Au2P3 (space group C2/m), +3% uniaxial strain along [001] by r2SCAN -> lattice constant a 5.843 Å, lattice constant b 14.28 Å, lattice constant c 4.872 Å, density 8.356 g/cm³, mean distance to the nearest neighbour 2.267 Å, shortest distance from P to its first shell of neighbours 2.210 Å [observed: Au2P3 (C2/m): a = 5.863, b = 14.439, c = 4.674 Å (X-ray diffraction, on the paper's own axes)]
Fe4Pt (space group I4/mmm) by PET-OMat-S (machine-learned potential) -> formation energy -0.06 eV/atom
MnS (space group P63/mmc) by LDA (VWN) (remark: not the ground state) -> density of states within about 0.2 eV of the Fermi level 0.615 states/eV per atom, spin polarisation near the Fermi level -22.50 %, largest spin moment on one atom 1.893 μB [observed: MnS (α, Fm-3m): ordered moment 5 μB (for Mn, 4.2 K)]
CaMg2Bi2 (space group P-3m1) by MACE-MPA-0+D3(BJ) (machine-learned potential) -> shear modulus (Hill average) 22.82 GPa, Young's modulus (Hill average) 57.51 GPa, elastic constant C11 69.14 GPa, elastic constant C12 27.44 GPa, elastic constant C13 24.54 GPa, elastic constant C33 68.15 GPa
Ti2Rh5Ni2Al5 (space group P4mm) by SevenNet-l3i5 (machine-learned potential) -> formation energy -0.89 eV/atom
wurtzite gallium(III) nitride (space group P63mc), +1% uniaxial strain along [1-100] by PBEsol -> lattice constant a 3.203 Å, lattice constant c 5.175 Å, density 6.089 g/cm³, mean distance to the nearest neighbour 1.948 Å, shortest distance from Ga to its first shell of neighbours 1.948 Å, longest distance from Ga to its first shell of neighbours 1.953 Å [observed: unstrained GaN (P63mc): a = 3.18, c = 5.166 Å (300 K), density 6.11 g/cm³]
rock-salt indium(III) nitride by PBEsol -> shear modulus (Hill average) 105.8 GPa, Young's modulus (Hill average) 265.7 GPa, energy relative to the wurtzite structure 167.8 meV/atom, Poisson's ratio (Hill average) 0.256, longitudinal speed of sound in a polycrystal 6.139 km/s, transverse speed of sound in a polycrystal 3.515 km/s
In2YAlN4 (space group P1) by PBEsol (remark: doubtful: it relaxed to a cell whose proportions differ from the given one's by over 8%) -> formation energy -0.73 eV/atom
Al2NP (space group P3m1) by PBE+D3(BJ) -> formation energy -0.49 eV/atom
Al2GeSiO7 (space group Cm) by r²SCAN+D3(BJ)-ATM -> electron effective mass 0.46 m_e
NiCdZnO3 (space group Imm2) by PBEsol -> magnetic moment 0.34 μB/atom
Ca3Ag3SbPAs (space group P-6) by PBEsol -> lattice constant a 7.158 Å, lattice constant c 4.304 Å, density 5.838 g/cm³, mean distance to the nearest neighbour 2.790 Å, shortest distance from Sb to its first shell of neighbours 2.810 Å, longest distance from Sb to its first shell of neighbours 3.113 Å
TiNbC2 (space group R-3m) by PBEsol -> density of states within about 0.4 eV of the Fermi level 0.314 states/eV per atom
BaCuPbO4 (space group I4mm), on the lattice of SrCuPbO4 by PBEsol -> density of states within about 0.2 eV of the Fermi level 0.329 states/eV per atom
LiSbTe2 (space group R-3m), -1% biaxial strain in the (0001) plane by HSE06@PBE -> calculated band gap 1.11 eV
2H-gallium(III) phosphide by PBEsol -> electron effective mass 0.17 m_e [observed: GaP (F-43m): electron mass 0.35 m_e (298 K)]